{"formula": "orthorhombic SrCuO2", "case": "(001) slab, 8.0 Å slab", "xc": "DFT-PBE", "surface energy γ [J/m^2]": 0.68}
{"formula": "FeCoNi", "sg": "Imm2", "case": "(010) surface, 7.0 Å film", "xc": "DFT-PBEsol", "surface energy γ [J/m^2]": 2.76}
{"formula": "Fe2SbAsS2", "sg": "P-1", "case": "(010) surface, 5.4 Å film", "xc": "MACE-MPA-0 (machine-learned potential)", "surface energy γ [J/m^2]": 0.69}
{"formula": "Zr2CN", "sg": "R-3m", "case": "(11-20) slab, 8.2 Å slab", "xc": "DFT (r2SCAN)", "density of electronic states g(E) within roughly 0.2 eV on either side of the Fermi level [states/eV per atom]": 0.241}
{"formula": "GaAlB4N6", "sg": "Cm", "case": "Pb substituting for Al, 1 in 6", "xc": "DFT (r2SCAN)", "net spin magnetic moment per cell [Bohr magnetons]": 1, "largest on-site spin moment [Bohr magnetons]": 0.217}
{"formula": "In-Al compound InAl2", "sg": "P-3m1", "xc": "MACE-MPA-0 (machine-learned potential)", "remark": "doubtful: it relaxed to a cell whose proportions differ from the given one's by over 8%", "volume per atom [A^3/atom]": 20.2}
{"formula": "ε-FeSi", "sg": "P213", "case": "(001) slab, 8.8 Å slab", "xc": "DFT (LDA)", "largest on-site spin moment [Bohr magnetons]": 1.555}
{"formula": "Mg4SeTe3", "sg": "P3m1", "case": "(11-20) slab, 11.3 Å slab", "xc": "DFT-PBEsol", "ionisation energy [eV]": 5.87}
{"formula": "BaSrF2I2", "sg": "P21/m", "case": "(010) slab, 6.8 Å slab", "xc": "HSE06@PBE", "calculated band gap [eV]": 4.95}
{"formula": "NaHS", "case": "thin film exposing the (100) face, slab thickness of about 11 Å, indexed in the ordered cell, Na atoms nearest the surface replaced with Li", "xc": "DFT-PBEsol", "calculated band gap [eV]": 3.03}
{"formula": "TiSi2-type TiGe2", "case": "(010) slab, 10.8 Å slab", "xc": "DFT-PBE", "electron work function [eV]": 4.54}
{"formula": "LiAlO2", "sg": "P41212", "case": "(001) surface, 7.9 Å film", "xc": "WC", "remark": "doubtful: it includes the strain energy of another functional's geometry", "surface energy γ [J/m^2]": 1.65}
{"formula": "magnesium cadmium chloride MgCdCl4", "sg": "C2/m", "case": "2D sheet, 3-layer stack", "xc": "hybrid DFT (HSE06)", "ionisation energy [eV]": 8.84}
{"formula": "KSbSe2", "sg": "P2/c", "case": "(001) slab, 6.3 Å slab", "xc": "DFT-PBE", "mean nearest-neighbor separation [angstrom]": 2.743, "extent of the slab's atomic coordinates along the surface normal [angstrom]": 3.481, "separation of the closest pair of atoms [angstrom]": 2.499}
{"formula": "PdTa2S3Te2Se", "case": "sheet", "xc": "DFT-PBE", "density of electronic states g(E) within roughly 0.4 eV on either side of the Fermi level [states/eV per atom]": 0.257, "E_mix (reference: PdTa2S3Se3 and PdTa2S3Te3 sheets of the same type) [meV atom⁻¹]": 2.315}
{"formula": "tin cadmium telluride SnCdTe2", "sg": "R-3m", "case": "(11-20) slab, 4.4 Å slab", "xc": "WC", "EA [eV]": 4.03}
{"formula": "Sb6STe8", "sg": "C2/m", "case": "2D sheet, 1 ML", "xc": "DFT (LDA)", "EA [eV]": 4.33}
{"formula": "Bi2Sb2Se3Te3", "sg": "Pm", "case": "2D sheet, 2-layer stack", "xc": "PBE+D4", "calculated band gap [eV]": 0.29}
{"formula": "iron germanide Fe3Ge", "sg": "Pm-3m", "case": "(111) slab, 6.2 Å slab", "xc": "DFT-PBE", "remark": "doubtful", "density of electronic states g(E) within roughly 0.2 eV on either side of the Fermi level [states/eV per atom]": 0.614, "degree of spin polarisation around E_F [%]": -31.62}
{"formula": "indium telluride InTe", "sg": "Pnnm", "xc": "DFT-PBE", "volume per atom [A^3/atom]": 33.6, "measured": "InTe (Fm-3m): volume 29.22 Å³/atom (diffraction)"}
{"formula": "CsCNO", "sg": "Pnma", "case": "(100) slab, 11.7 Å slab", "xc": "HSE06@PBE", "EA [eV]": 1.12}
{"formula": "In4AlP3As2", "sg": "R3m", "xc": "DFT (LDA)", "min. optical phonon freq. at Γ (imag. as negative) [cm^-1]": 34.59}
{"formula": "Sb4Se3Te3", "sg": "C2/m", "xc": "DFT-PBEsol", "separation of the closest pair of atoms [angstrom]": 2.791}
{"formula": "Zn-Al compound ZnAl2", "sg": "Immm", "case": "(001) slab, 8.5 Å slab", "xc": "DFT-PBEsol", "density of electronic states g(E) within roughly 0.2 eV on either side of the Fermi level [states/eV per atom]": 0.361}
{"formula": "Hf4ZrNbN6", "sg": "P3m1", "xc": "DFT (r2SCAN)", "unit-cell parameter a [angstrom]": 3.184, "c [angstrom]": 15.67}
{"formula": "rock-salt LiCl", "sg": "Fm-3m", "case": "(110) slab, 9.0 Å slab", "xc": "PBE+D3(BJ)", "ionisation energy [eV]": 6.60}
{"formula": "lead cadmium telluride PbCdTe2", "sg": "R-3m", "xc": "PET-OMAD-S (machine-learned potential)", "remark": "without LO-TO splitting", "highest Γ-point phonon frequency [cm^-1]": 123}
{"formula": "zinc-blende SnGe", "xc": "PET-OMAD-S (machine-learned potential)", "volume per atom [A^3/atom]": 28.5}
{"formula": "In4P3Sb", "sg": "P3m1", "case": "neutral antimony antisite on the indium site (site 3 of 4), supercell of 32 atoms", "xc": "PBE+D3", "calculated HOMO-LUMO energy gap ΔE_HL [eV]": 0.000}
{"formula": "zinc-blende GaSb", "sg": "F-43m", "case": "(110) surface, 8.6 Å film", "xc": "DFT-PBEsol", "ionisation energy [eV]": 4.55, "measured": "ionisation energy 4.91 eV ((110) face)"}
{"formula": "Fe-Pt-Ni compound Fe2PtNi", "sg": "Pmmm", "xc": "DFT (LDA)", "calculated band gap [eV]": 0.00}
{"formula": "WMoSe2Te2", "sg": "P3m1", "case": "neutral selenium antisite on the tungsten site (next to 6 Se), 48-atom cell, chemical potentials of the pure elements", "xc": "r²SCAN+rVV10", "formation energy [eV]": 4.18}